First-principles data

vdW-DF-cx gives Hf4Se7Te (P3m1) ((0001)-plane biaxial strain: -4.5%) a calculated Eg of 0.00 eV. As measured, unstrained HfN (Fm-3m) has a band gap of 0 eV (a metal, no gap). LDA predicts that hafnium nitride (HfN) (P-62m) ((0001)-plane biaxial strain: +3%) has a calculated Eg of 0.00 eV. LDA predicts that Nb3Ru (Pm-3n) has a calculated Eg of 0.00 eV. HSE06 gives CeIrAl4Ga2 (P4/mmm) (on the lattice of CeIrAl4Si2) a calculated Eg of 0.00 eV. HSE06@PBE predicts that InAl2As3 (Imm2) (+2% strain along [001], no Poisson relaxation) has a calculated Eg of 1.63 eV. evGW0@r2SCAN predicts that Hf4ZrS10 (C2/m) (+3% shear, axes [010] and [001]) has a calculated Eg of 1.99 eV. HLE16 predicts that C2H6N10S2 (P-1) ((001)-plane biaxial strain: +0.5%) has a calculated Eg of 2.51 eV. r²SCAN predicts that Pb4SSe2Te (Fmmm) has a calculated Eg of 0.49 eV. HSE06 gives Cd6S2SeTe3 (P3m1) (uniaxial strain ∥ [0001]: -1%) a calculated Eg of 1.00 eV. PBEsol gives C4S6 (P21/c) a calculated Eg of 1.54 eV. PBEsol gives MgCu2SiSe4 (Pmn21) ((010)-plane biaxial strain: +4.5%) a calculated Eg of 0.47 eV. rMS-RPBEl gives NbVReMoB4 (Amm2) ((100)-plane biaxial strain: +0.5%) a calculated Eg of 0.00 eV. HSE06 gives MgHg2Se3 (P-3m1) a calculated Eg of 0.00 eV. vdW-DF-cx predicts that TiPtS2Te2 (P2/m) has a calculated Eg of 0.00 eV. M06 predicts that Na2In2S3Te (C2) (same cell size and shape as Ag2In2S3Te) has a calculated Eg of 3.37 eV. HSE06 gives IrSbTe (P21/c) a calculated Eg of 0.45 eV. SOGGA11-X gives Tl2SnH5F (I4mm) a calculated Eg of 4.16 eV. HISS gives C12H12N2Te2 (P-1) (at 6 GPa) a calculated Eg of 1.94 eV. PBEsol predicts that MnAgIn2Te4 (I-42m) (+3% biaxial strain in the (001) plane) has a calculated Eg of 0.00 eV. PBEsol predicts that Hf4FeZn3 (P4/mmm) (FM) has a calculated Eg of 0.00 eV. PBEsol predicts that MgIn2SiN4 (I-42m) ((001)-plane biaxial strain: +0.8%) has a calculated Eg of 1.22 eV. r²SCAN gives IrAu5 (C2/m) a calculated Eg of 0.00 eV. HSE06 gives MnFe3Ni12 (P4/mmm) (+1% uniaxial strain along [110]) a calculated Eg of 0.00 eV. mBEEF gives MoZr2TiN2 (Amm2) a calculated Eg of 0.00 eV.